[HSE] orthorhombic Li3FeN2 [Ibam, no. 72]: calculated band gap = 3.1 eV
[HSE] rhombohedral CsPt2S3 [R-3m, no. 166]: calculated band gap = 2.2 eV
[r²SCAN] hexagonal ZrPtBe [P63/mmc, no. 194], without spin polarization: calculated band gap = 0.0 eV
[r2SCAN+rVV10] Sr3Pb4Te7 [R3]: calculated band gap = 2.0 eV
[DD-RSH-CAM] monoclinic MgS2O7 [P21, no. 4]: calculated band gap = 11.4 eV
[HSE] trigonal Ba2La6O11 [P-3m1, no. 164]: calculated band gap = 4.7 eV
[r²SCAN] tetragonal Ba2HfMoO6 [P4/mmm, no. 123]: calculated band gap = 0.0 eV
[HSE] orthorhombic InSn2I4Cl [Fmm2, no. 42]: calculated band gap = 1.9 eV
[HSE] tetragonal Y2O2Te [I4/mmm, no. 139]: calculated band gap = 1.6 eV
[HSE] monoclinic SiPN3 [Cm, no. 8]: calculated band gap = 5.2 eV
[r²SCAN] Gd6NiAl2 [Immm]: calculated band gap = 0.0 eV
[HSE] orthorhombic YbCl2 [Pbca, no. 61]: calculated band gap = 3.5 eV
[HSE] rhombohedral KCaBiI6 [R3, no. 146]: calculated band gap = 3.2 eV
[HSE] trigonal CdTe [P-3m1, no. 164]: calculated band gap = 1.5 eV [expt.: CdTe (phase not stated): band gap = 1.5 eV (bulk crystal)]
[GGA-PBE] triclinic ordered In0.75Ga0.25S [P1, no. 1]: calculated band gap = 1.6 eV
[HSE] hexagonal AcMg3N3 [P63/mmc, no. 194]: calculated band gap = 2.2 eV
[r2SCAN+rVV10] SrI2 [I41/amd]: calculated band gap = 4.1 eV
[HSE] AgSn3SbTe5 [R3m]: calculated band gap = 0.2 eV
[r2SCAN+rVV10] tetragonal CaFe4P4 [P4/mmm, no. 123]: calculated band gap = 0.0 eV
[r2SCANh] K2NaInH6 [Fm-3m]: calculated band gap = 2.3 eV
[HSE] tetragonal KSrAs [P4/nmm, no. 129]: calculated band gap = 1.5 eV
[HSE] monoclinic NaCdIr2O6 [C2/m, no. 12]: calculated band gap = 0.0 eV
[HSE] WSe2 [P63/mmc]: calculated band gap = 1.7 eV [expt.: WSe2 (phase not stated): band gap = 1.2 eV (multilayer, approximate)]
[HSE] rhombohedral CuTaO3 [R-3c, no. 167]: calculated band gap = 2.1 eV [expt.: band gap = 2.23 eV (powder, diffuse reflectance)]